GaAl5PAs5 (space group P3m1) was studied in PET-OMAD-S (machine-learned potential), where its elastic constant C44 equals 29.55 GPa, its Poisson's ratio (Hill average) equals 0.282, its Vickers hardness (empirical estimate) equals 5.404 GPa, its longitudinal speed of sound in a polycrystal equals 5.595 km/s, its transverse speed of sound in a polycrystal equals 3.084 km/s and its elastic Debye temperature equals 362.8 K.

monoclinic Sn5GeSiC (space group Pm) was studied in optB88-vdW, where its density of states within about 0.4 eV of the Fermi level equals 0.267 states/eV per atom.

orthorhombic B2NP (space group Pmc21) was studied in HLE17 (remark: doubtful), where its electron effective mass equals 0.38 electron masses.

Within BEEF-vdW, trigonal NaKZnS2 (space group P3m1) is found to have a formation energy of -0.73 eV per atom.

orthorhombic Au4CuSn3 (space group Pmm2) was studied in PET-MAD-S 1.6 (machine-learned potential), where its formation energy equals -0.01 eV per atom.

hexagonal lead telluride (space group P63/mmc) was studied in r2SCAN meta-GGA, where its volume equals 35.4 Å³ per atom. Experiment gives PbTe (Fm-3m) a volume of 29.18 Å³/atom (diffraction).

Within mBEEF, hexagonal NaZnAs (space group P-6m2) is found to have a formation energy of -0.44 eV per atom.

Within DFT (PBEsol), orthorhombic BaCaZr2O6 (space group Imm2) is found to have a lowest optical phonon at the zone centre (negative if imaginary) of -68.39 cm⁻¹, a mean electronic relative permittivity of 4.827 and a long-wavelength refractive index (mean over directions) of 2.197.

Within vdW-DF3-opt1, PbGe2Si2 (space group R3m) (remark: doubtful: it includes the strain energy of another functional's geometry) is found to have a formation energy of 0.25 eV per atom.

Within r2SCAN meta-GGA, rhombohedral CaZnAsH (space group R-3m) (constrained to the CaZnPH lattice) is found to have a calculated band gap of 0.87 eV.

triclinic As2OSeS (space group P1) was studied in HSE06 hybrid DFT, where its formation energy equals -0.45 eV per atom.

La2Pt3Si (space group Pmm2) was studied in SevenNet-l3i5 (machine-learned potential), where its lowest optical phonon at the zone centre (negative if imaginary) equals 29.83 cm⁻¹.

Within r²SCAN+SOC, hexagonal Y3RhGa3Si2 (space group P-62m) is found to have a volume of 19.1 Å³ per atom.

Within DFT-LDA, monoclinic Hf2VS2Se3Te (space group Cm) (remark: doubtful: it includes the strain energy of another functional's geometry) is found to have a formation energy of -1.06 eV per atom.

cubic MnFeNiGa (space group F-43m) (under an applied pressure of 2.5 GPa) was studied in SCAN, where its magnetic moment equals 1.02 μB per atom. Experimentally, MnFeNiGa (F-43m) at ambient pressure has a saturation moment per atom of 0.8625 μB (5 K, SQUID magnetometry).

Within r2SCAN meta-GGA, tetragonal Al4PAs3 (space group P-4m2) is found to have a formation energy of -0.66 eV per atom.

Within DFT (PBEsol), monoclinic Ag3SnF7 (space group Cm) (under an applied pressure of 2 GPa) is found to have a lattice constant b of 7.278 Å, a lattice constant c of 6.102 Å, a density of 6.420 g/cm³, a mean distance to the nearest neighbour of 2.122 Å, a longest distance from Ag to its first shell of neighbours of 2.687 Å and a change in volume of -4.730 %.

orthorhombic antimony selenide (space group Pnma) (-2% (100) biaxial strain) was studied in r²SCAN+D3(BJ), where its volume equals 27.2 Å³ per atom. In the lab, unstrained Sb2Se3 (Pnma) shows a volume of 26.92 Å³/atom (diffraction).

Within sX-LDA, CuIn2PSe2 (space group I-4m2) (at 8 GPa) is found to have a volume of 22.3 Å³ per atom.

Within HSE06 hybrid DFT, trigonal In2AlP3 (space group P3m1) is found to have a calculated smallest direct gap of 2.054 eV.

Within DFT (PBEsol), BeCdGe2As4 (space group I-4) (-2% uniaxial strain along [001]) is found to have a volume of 22.0 Å³ per atom.

Within DFT (PBEsol), rhombohedral Sr2LaNbO6 (space group R-3) is found to have an elastic constant C33 of 181.0 GPa, an elastic constant C44 of 37.68 GPa, a Poisson's ratio (Hill average) of 0.332, a longitudinal speed of sound in a polycrystal of 5.809 km/s, a transverse speed of sound in a polycrystal of 2.911 km/s and an elastic Debye temperature of 394.4 K.

orthorhombic AgAu2Cu5 (space group Cmmm) was studied in r2SCAN meta-GGA, where its density equals 12.36 g/cm³, its mean distance to the nearest neighbour equals 2.640 Å, its lattice constant a equals 7.463 Å, its lattice constant b equals 7.733 Å, its lattice constant c equals 3.814 Å and its mean distance from Au to its 12 nearest neighbours equals 2.691 Å.

Within MS-B86bl, orthorhombic Mo2Pd5Ir (space group Amm2) (+1.12% shear deformation between [100] and [001]) is found to have a density of states within about 0.2 eV of the Fermi level of 0.718 states/eV per atom, an energy relative to the unstrained cell of 0.457 meV/atom and a shear stress of 0.899 GPa.

Within DFT-LDA, antifluorite dimagnesium carbide (+0.75% (110) biaxial strain) (remark: without LO-TO splitting) is found to have a highest zone-center phonon of 422 cm⁻¹.

Ba2SrS3 (space group P-3m1) was studied in B1WC, where its calculated smallest direct gap equals 3.410 eV.

tetragonal AgCuMgSnTe4 (space group I-4) (uniaxial strain ∥ [001]: -1%) was studied in HSE06 hybrid DFT, where its calculated smallest direct gap equals 0.916 eV, its energy relative to the unstrained cell equals 0.282 meV/atom and its uniaxial stress, positive in tension equals -0.271 GPa.

cubic gallium antimonide (space group Fm-3m) was studied in PET-MAD-S 1.6 (machine-learned potential), where its volume equals 23.6 Å³ per atom.

TlInSeCl6 (space group I-4) (-2.4% uniaxial strain along [001]) was studied in evGW@r²SCAN, where its calculated band gap equals 4.07 eV.

Ta2RhPd (space group P4/mmm) was studied in DFT (PBEsol), where its bulk modulus equals 243 GPa.

cubic IrPdCuAl (space group F-43m) was studied in N12, where its volume equals 13.3 Å³ per atom.

Within HSE06 hybrid DFT, monoclinic Ag4ZrTe3S (space group Cm) (constrained to the Ag4TiTe3S lattice) is found to have a lowest optical phonon at the zone centre (negative if imaginary) of 31.31 cm⁻¹.